Calculated properties

According to SevenNet-l3i5 (machine-learned potential), VRu2Ga in Fm-3m has a volume of 13.7 Å³/atom. According to SevenNet-l3i5+D3(BJ) (machine-learned potential), SrZn2F6 in C2/m has a volume of 15.1 Å³/atom. According to vdW-DF3-opt2, tetragonal Au1 Hf2 W1 in P4/mmm has a volume of 18.6 Å³/atom. According to PET-MAD-S 1.6 (machine-learned potential), CrVO4-type GaPO4 in Cmcm has a volume of 10.3 Å³/atom. In the lab, GaPO4 (P3121) shows a volume of 12.74 Å³/atom (293 K, diffraction). According to hybrid DFT (HSE06), Hg3Se2Te in Imm2 has a volume of 31.4 Å³/atom. At the PET-OMat-S (machine-learned potential) level, trigonal ordered In2.5Al0.5N2As in P3m1 shows a volume of 18.8 Å³/atom. At the DFT (r2SCAN) level, wurtzite BeO (+1% uniaxial deformation along [1-100]) shows a volume of 6.9 Å³/atom. When unstrained BeO (P63mc) is measured, the volume is 6.90 Å³/atom (diffraction). At the HSE12 level, rhombohedral Al4 B1 P4 Sb1 in R3m (pressure: 3 GPa) shows a volume of 19.5 Å³/atom. According to DFT (r2SCAN), monoclinic ordered Cd0.5Hg0.5Se in Cm ((001) plane strained biaxially by +0.75%) has a volume of 29.4 Å³/atom. At the AM05 level, Hf2WAl3 in R-3m (+3% uniaxial strain along [0001]) shows a volume of 17.4 Å³/atom. At the DFT (r2SCAN) level, hexagonal C2 In1 V3 in P6_3/mmc shows a volume of 11.8 Å³/atom. At the DFT (PBEsol) level, orthorhombic Ru1 V3 in Immm shows a volume of 12.9 Å³/atom. According to hybrid DFT (HSE06), CoNiSn4 in R-3m has a volume of 19.4 Å³/atom. According to PET-MAD-S 1.6+D3(BJ) (machine-learned potential), monoclinic ordered Cs0.5Rb0.25K0.25F in P2/m has a volume of 23.3 Å³/atom. At the HSE06+D3 level, hcp Ar in P6_3/mmc (pressure: 4 GPa) shows a volume of 27.2 Å³/atom. At the hybrid DFT (HSE06) level, hexagonal Cd2 Mn1 S3 in P6_3mc (remark: not the ground state) shows a volume of 24.6 Å³/atom. At the PET-MAD-S 1.6 (machine-learned potential) level, monoclinic Ge1 N2 O1 Si1 in Cm ((001) plane strained biaxially by +0.5%) shows a volume of 13.0 Å³/atom. According to DFT-LDA, cubic Au1 Ca1 Sb1 Sr1 in F-43m has a volume of 26.2 Å³/atom. At the rigid-ion Morse (force field) level, Sc2SnSiO7 in Cm (remark: doubtful: it relaxed to a cell whose proportions differ from the given one's by over 8%) shows a volume of 13.4 Å³/atom. At the DFT (r2SCAN) level, tetragonal Ag2 Co5 in I4/mmm (remark: doubtful: it relaxed to a cell whose proportions differ from the given one's by over 8%) shows a volume of 12.8 Å³/atom. According to r²SCAN+SOC, orthorhombic Pt2 Ta1 in Cmcm has a volume of 16.1 Å³/atom. When it is measured, the volume is 15.90 Å³/atom (diffraction). At the PET-OMat-S+D3(BJ) (machine-learned potential) level, In4NSbPAs in Cm (+0.75% uniaxial strain along [010]) shows a volume of 25.3 Å³/atom. At the PET-OMAD-S (machine-learned potential) level, monoclinic Ag1 Cd1 Cl2 I1 in Cm shows a volume of 28.7 Å³/atom. At the rVV10 level, monoclinic ordered HfS1.5Se0.5 in Pm shows a volume of 23.5 Å³/atom. According to HISS+SOC, orthorhombic Al1 Ca1 Pt2 Sr1 in Imm2 has a volume of 22.6 Å³/atom. According to WC, orthorhombic Ag4 Al1 in Immm (pressure: 10 GPa) has a volume of 15.3 Å³/atom. According to SCAN, tetragonal Ba1 N2 Si1 in I-42d ((110) plane strained biaxially by +1.6%) has a volume of 14.6 Å³/atom. In experiments on unstrained Ba1 N2 Si1 (Cmce), the volume is 15.09 Å³/atom (150 K, diffraction). According to hybrid DFT (HSE06), tetragonal Ba2 Hf1 Se4 in I4/mmm ((001) plane strained biaxially by +1%) has a volume of 31.7 Å³/atom. At the rVV10 level, In2Si2TeS5 in Cm shows a volume of 24.2 Å³/atom. According to DFT (r2SCAN), orthorhombic ordered Hf0.25Zr0.75Ag2 in Immm has a volume of 18.7 Å³/atom. At the DFT (r2SCAN) level, tetragonal Cu1 Na1 S1 in P4/nmm shows a volume of 16.5 Å³/atom. According to hybrid DFT (HSE06), NaBaTi2O6 in P4/mmm has a volume of 12.0 Å³/atom.